Simulation summary

Compound & Symmetry & Case & Theory & Remark & Result & experiment \\
\hline
L21 Ni₂SnMg & - & - & DFT-PBEsol & - & mean atomic volume 14 Å3/atom & volume = 14.17 Å³/atom (diffraction) \\
rhombohedral Cu₂LiBa & R3m & - & WC & - & ΔEf 0.0 eV per atom & - \\
scheelite-type VScO₄ & - & - & r2SCAN+D3(BJ) & - & mean atomic volume 10 Å3/atom & VScO4 (I41/amd): volume = 11.72 Å³/atom (diffraction) \\
hexagonal PdCaAs & P6̄m2 & - & MS2 & - & N(E) within ~0.2 eV of EF 0.441 states/eV per atom; mean Fermi velocity ⟨vF⟩ 6.424 10⁵ m/s & - \\
tetragonal ZnIn₆GeN₈ & P4̄2m & - & r2SCAN+D3(BJ) & doubtful: so small a gap may close between the k-points & theoretical E_gap 0.0 eV & - \\
monoclinic Ag₂KCsO₄ & C2 & - & DFT-r2SCAN & - & unit cell dimension a 6.973 Å; length of lattice vector b 9.489 Å; unit cell dimension c 5.831 Å; crystal density 4.106 g/cm3; ⟨dNN⟩ 2.207 Å; angle β between the conventional lattice vectors a and c 108.7 degrees & - \\
orthorhombic Sn₄Pd & Ccce & - & DFT-PBEsol & without LO-TO splitting & ω_max(Γ) 166 cm-1 & - \\
monoclinic Bi₂Sb₂SSeTe₄ & Cm & - & MACE-MPA-0+D3(BJ) (machine-learned potential) & without LO-TO splitting & ω_max(Γ) 211 cm-1 & - \\
tetragonal ZrSc₃ & P4/mmm & - & DFT-HSE06 & - & theoretical E_gap 0.0 eV & - \\
tetragonal InLaMg₂Si & I4mm & - & PET-OMat-S (machine-learned potential) & - & bulk modulus 55 GPa & - \\
orthorhombic WVS₄ & Amm2 & same cell size and shape as NbWS₄ & BEEF-vdW & - & N(E) within ~0.2 eV of EF 0.268 states/eV per atom; spin polarisation in the vicinity of the Fermi level -72.61 %; maximum spin magnetic moment on a single atom 0.940 μB & - \\
wurtzite ZnS & - & +1% equibiaxial strain in (101̄0) & vdW-DF-cx & - & mean atomic volume 20 Å3/atom & unstrained ZnS (P63mc): volume = 19.81 Å³/atom (diffraction) \\
monoclinic W₂BaS₆ & C2/m & - & HISS+SOC & - & softest optical mode frequency at q = 0 (negative if unstable) 31.75 cm-1 & - \\
Mg2CdO3 & P-3m1 & at 4 GPa & DFT-r2SCAN & - & softest optical mode frequency at q = 0 (negative if unstable) 139.0 cm-1; lattice thermal conductivity at room temperature, averaged over x, y and z 12.97 W m⁻¹ K⁻¹; κL (⊥ c, 300 K) 14.24 W m⁻¹ K⁻¹; mean κ_lat of the monoisotopic crystal at room temperature 13.49 W m⁻¹ K⁻¹ & - \\
cubic Hg₃Te₂Cl₂ & I2₁3 & - & SevenNet-l3i5 (machine-learned potential) & - & ΔEf -0.4 eV per atom & - \\
tetragonal CdNaCsSe₂ & I4̄m2 & - & PET-OMat-S (machine-learned potential) & without LO-TO splitting & ω_max(Γ) 226 cm-1 & - \\
trigonal TlSbTeO₆ & P312 & +2% equibiaxial strain in (0001) & DFT-PBEsol & - & low-frequency dielectric constant 12 & - \\
ThOsH6 & R-3m & - & DFT-PBEsol & - & C33 153.5 GPa; C44 54.94 GPa; polycrystalline Poisson's ratio ν (Hill average) 0.255; longitudinal sound speed in the polycrystalline material 4.306 km/s; polycrystalline shear wave velocity 2.469 km/s; θD from the mean sound velocity 403.0 K & - \\
CdAlSbTe & R3m & on the lattice of CdAlBiTe & M08-HX & - & theoretical E_gap 3.7 eV & - \\
tetragonal KRbS & P4/nmm & - & DFT-PBEsol & - & ΔEf -1.0 eV per atom & - \\
orthorhombic NiIrMnV & Pmmm & - & r2SCAN+rVV10 & doubtful & N(E) within ~0.2 eV of EF 0.787 states/eV per atom; mean Fermi velocity ⟨vF⟩ 3.247 10⁵ m/s; spin polarisation in the vicinity of the Fermi level -33.93 %; maximum spin magnetic moment on a single atom 3.355 μB & - \\
orthorhombic AlB₄N₅ & Imm2 & at 3 GPa & DFT-r2SCAN & - & unit cell dimension a 2.649 Å; length of lattice vector b 13.36 Å; unit cell dimension c 3.759 Å; crystal density 3.500 g/cm3; ⟨dNN⟩ 1.588 Å; shortest Al nearest-neighbour distance 1.779 Å & - \\
trigonal WZrTa₂C₂ & P3m1 & - & rSCAN & - & mean atomic volume 14 Å3/atom & - \\
tetragonal Y₂AsO₂ & I4/mmm & - & DFT-r2SCAN & - & N(E) within ~0.2 eV of EF 0.152 states/eV per atom; Hill shear modulus 30.26 GPa; Hill-averaged Young's modulus 80.93 GPa; C11 160.7 GPa; C12 72.28 GPa; C13 35.43 GPa & - \\
orthorhombic Sc₄GaN₅ & Imm2 & - & DFT-PBEsol & - & ΔEf -1.4 eV per atom & - \\
InGaSe3 & Cmc21 & - & PBEsol+D3(BJ) & - & directional harmonic mean hole mass ⟨1/mh*⟩⁻¹ 0.603 m0 & - \\
orthorhombic HgCd₂MgO₄ & Cmmm & - & DFT-r2SCAN & - & crystal density 8.542 g/cm3; ⟨dNN⟩ 2.231 Å; unit cell dimension a 6.528 Å; length of lattice vector b 9.415 Å; unit cell dimension c 3.249 Å; average bond length from Cd to its 6 closest atoms 2.328 Å & - \\
orthorhombic TiPTe & Immm & same cell size and shape as TiPSe & WC & - & N(E) within ~0.2 eV of EF 0.108 states/eV per atom & - \\
tetragonal In₂CuAsSe₂ & I4̄m2 & -3% equibiaxial strain in (001) & DFT-r2SCAN & - & unit cell dimension a 4.085 Å; unit cell dimension c 18.17 Å; crystal density 5.761 g/cm3; ⟨dNN⟩ 2.510 Å; shortest In nearest-neighbour distance 2.600 Å; maximum distance from In to its first-shell neighbors 2.618 Å & - \\
tetragonal Mo₃Nb₂Ta & P4/mmm & same cell size and shape as TaW₂Mo₃ & MS-B86bl & - & N(E) within ~0.2 eV of EF 0.553 states/eV per atom & - \\
monoclinic Cd₂PbSeTe₂ & Cm & - & DFT-PBEsol & - & softest optical mode frequency at q = 0 (negative if unstable) 20.72 cm-1; mean clamped-ion dielectric constant 8.672; orientationally averaged refractive index in the long-wavelength limit 2.945 & - \\
tetragonal Mo₇Ta & P4/mmm & - & MACE-MPA-0 (machine-learned potential) & - & bulk modulus 309 GPa & - \\